Computed values

barium magnesium nitride (BaMg2N2) in P-3m1; SevenNet-0 (machine-learned potential); V/N 16.1 Å³/atom
Ta2CrIr intermetallic in P4/mmm; HSE06 (remark: without LO-TO splitting); highest-frequency Γ mode without LO–TO splitting 298 1/cm
ThSi2-type YSi2 in I41/amd, (001)-plane biaxial strain: +1.5%; PET-OMat-S (machine-learned potential) (remark: without LO-TO splitting); highest-frequency Γ mode without LO–TO splitting 395 1/cm
Nb3Zn in Pm-3n; WC; E_f 0.00 eV/atom
hafnium zirconium titanium nitride (Hf2ZrTi3N6) in C2/m, P = 9 GPa; PET-OMat-S (machine-learned potential) (remark: without LO-TO splitting); highest-frequency Γ mode without LO–TO splitting 576 1/cm
As4S3O in P1, (001)-plane biaxial strain: -3%; PBEsol; theoretical electronic band gap 0.53 eV
W4Nb3 intermetallic in R-3m, at the lattice parameters of Ta4Nb3; r2SCAN; phonon-limited basal-plane resistivity at 300 K 7.423 micro-ohm cm; c-axis electron-phonon resistivity at 300 K 8.078 micro-ohm cm; electron-phonon coupling parameter 0.245; mean free path of electrons at 300 K 14.74 nm
Sn3SSe2 in C2/m; PET-OMat-S (machine-learned potential); lowest zone-center optical phonon frequency (negative if imaginary) -51.16 1/cm
moissanite-6H (SiC), (11-20)-plane biaxial strain: +3%; r2SCAN; lowest zone-center optical phonon frequency (negative if imaginary) 142.9 1/cm; average electronic part of the relative permittivity 6.779; directionally averaged long-wavelength refractive index 2.604; vs experimental value: unstrained SiC (6H, P63mc): electronic permittivity = 6.7 (300 K); unstrained SiC (α, 6H, P63mc): refractive index = 2.67
HfTa2 intermetallic in P-6m2, at the lattice parameters of HfZr2; HSE06; theoretical electronic band gap 0.00 eV
calcium cadmium zinc telluride (Ca2CdZn2Te5) in I-4m2; PBEsol (remark: without LO-TO splitting); highest-frequency Γ mode without LO–TO splitting 242 1/cm
Ti2Sn intermetallic in P63/mmc, (0001)-plane biaxial strain: +3%; HSE12; lowest zone-center optical phonon frequency (negative if imaginary) -129.4 1/cm
ytterbium tungsten fluoride (YbWF6) in Fm-3m; PBEsol; bulk elastic modulus 72 GPa
MoRu4Co in R3, +0.8% biaxial strain in the (0001) plane; vdW-DF2; electronic density of states near the Fermi level (within about 0.2 eV) 1.231 states/eV per atom
CuAu-I Ga0.5Al0.5As; optPBE-vdW; V/N 23.9 Å³/atom
VPd3 in P4/mmm; HSE06; V/N 14.3 Å³/atom; vs experimental value: VPd3 (I4/mmm): volume = 14.34 Å³/atom (diffraction)
Mg2AuZn3 intermetallic in R-3m; MACE-MPA-0 (machine-learned potential); E_f -0.26 eV/atom
La2Sc3In2N7 in R3m; r2SCAN; V/N 13.6 Å³/atom
cesium calcium cadmium sulfide (Cs2CaCd2S4) in C2/m; BEEF-vdW; V/N 30.6 Å³/atom
ScTaAg in P4/nmm; PBEsol; basal-plane resistivity scaling figure of merit (ρ_0λ) 12.81 10⁻¹⁶ Ω m²; ρλ along the c-axis 23.02 10⁻¹⁶ Ω m²; polycrystalline Poisson's ratio ν (Hill average) 0.308; polycrystalline longitudinal sound velocity 4.218 km/s; aggregate shear-wave velocity V_S 2.222 km/s; Debye temperature (elastic) 278.9 K
CaSnP2O8 in C2/m; MACE-MPA-0 (machine-learned potential) (remark: without LO-TO splitting); highest-frequency Γ mode without LO–TO splitting 1152 1/cm
In4Sb3P in Cm; r2SCAN; lowest zone-center optical phonon frequency (negative if imaginary) 31.15 1/cm
scandium aluminum nitride (Sc6AlN7) in Immm; PBEsol; E_f -1.92 eV/atom
Al3N2As in P3m1, at the lattice parameters of Ga3N2As; PBEsol; lowest zone-center optical phonon frequency (negative if imaginary) 40.08 1/cm